First-principles data

We ran DFT-r2SCAN on Fe3Co4B3 [#186] and found that its density is 7.80 g cm⁻³, its energy relative to the most stable decomposition products is 93 meV atom⁻¹, its cohesive energy is 5.31 eV/atom and its total DOS at the Fermi energy is 0.49 per eV per atom.
When MgPdTe [#215] is calculated with r²SCAN+rVV10, the incompressibility is 79 GPa.
When NbV6W2 [#164] is calculated with DFT-r2SCAN, the average volume per atom is 14.5 Å3/atom.
In experiments on CoO (Fm-3m), the volume is 9.65 Å³/atom (diffraction). We ran DFT-r2SCAN on zinc-blende CoO [F-43m] and found that its average volume per atom is 11.4 Å3/atom.
We ran r²SCAN+rVV10 on copper disulfide (CuS2) [#113] and found that its magnetic moment is 0.00 μB/atom.
When ZnRh2O5 [#44] is calculated with DFT-r2SCAN, the maximum local moment m_max is 0.42 Bohr magnetons, the Js is 0.27 T, the magnitude of the spin polarization at the Fermi level is 62 % and the ferromagnetic stabilization energy relative to the lowest competing magnetic order is 6 meV per magnetic atom.
When Ca3LaMnBi5 [P4/nmm] is calculated with DFT-r2SCAN, the density is 6.92 g cm⁻³, the energy relative to the most stable decomposition products is 130 meV atom⁻¹, the cohesive energy is 3.20 eV/atom and the total DOS at the Fermi energy is 0.63 per eV per atom.
We ran HSEsol on Ag2MgSiSe4 [#82] and found that its average volume per atom is 24.4 Å3/atom.